Calculated properties

r2SCAN meta-GGA run on K2NiF4-type Sr2CrO4, spins up-up-down finished: cell volume per atom = 12.9 Å^3/atom [measured: Sr2CrO4 (Pna21): volume 14.80 Å³/atom (diffraction)]
SCAN+rVV10 run on rhombohedral BaGa2GeO6 (R-3, rhombohedral) finished: cell volume per atom = 13.8 Å^3/atom
PBEsol+D3(BJ) run on trigonal Mg2Ga2S2Se3 (P-3m1, trigonal) finished: cell volume per atom = 21.1 Å^3/atom
MACE-MPA-0 (machine-learned potential) run on Ba2SnZr3O9 (P4/mmm) finished: cell volume per atom = 15.2 Å^3/atom
r2SCAN meta-GGA run on orthorhombic Mg5Y (Cmmm, orthorhombic) finished: cell volume per atom = 24.3 Å^3/atom
HSEsol run on rhombohedral ordered CoGa0.75Al0.25 (R-3m, rhombohedral), at 3 GPa finished: cell volume per atom = 10.9 Å^3/atom
DFT (PBEsol) run on rhombohedral ordered AlAs0.375Sb0.625 (R3m, rhombohedral) finished: cell volume per atom = 26.9 Å^3/atom
BEEF-vdW run on hexagonal BS (P63mc, hexagonal) finished: cell volume per atom = 11.9 Å^3/atom
r2SCAN meta-GGA run on tetragonal ordered Si0.125Ge0.875 (P-4m2, tetragonal) finished: cell volume per atom = 22.4 Å^3/atom
LAK run on NbRu5Ge4 (P4/mmm) finished: cell volume per atom = 14.6 Å^3/atom
DFT (PBEsol) run on rhombohedral Ag3TeO3F3 (R3, rhombohedral) finished: cell volume per atom = 14.2 Å^3/atom
rev-vdW-DF2 run on monoclinic Zr3SSe3Te2 (Cm, monoclinic) finished: cell volume per atom = 26.6 Å^3/atom